HgZnSe2 (P-4m2)
functional: rev-vdW-DF2
average volume per atom: 26 Å³/atom

γ′-Fe4C
functional: DFT-PBEsol
average volume per atom: 10 Å³/atom

α-PbO (P4/nmm)
functional: MACE-MPA-0+D3(BJ) (machine-learned potential)
average volume per atom: 21 Å³/atom
measured: volume 19.83 Å³/atom (295 K, diffraction)

Cd1 S4 Sc2 (I-4)
functional: PET-MAD-S 1.6 (machine-learned potential)
average volume per atom: 27 Å³/atom

Al4 S1 Se1 Te2 (P3m1)
functional: PBE+D3(BJ)
average volume per atom: 27 Å³/atom

cubic PbZrO3 (Pm-3m)
functional: DFT-PBE
average volume per atom: 15 Å³/atom
measured: PbZrO3 (Pbam): volume 14.25 Å³/atom (300 K, diffraction)

antifluorite Mg2Sn (Fm-3m)
functional: PET-OMat-S (machine-learned potential)
average volume per atom: 26 Å³/atom
measured: volume 25.80 Å³/atom (diffraction)

In1 Nb1 O4 (C2/m)
functional: DFT (LDA)
average volume per atom: 14 Å³/atom
measured: In1 Nb1 O4 (P2/c): volume 11.96 Å³/atom (diffraction)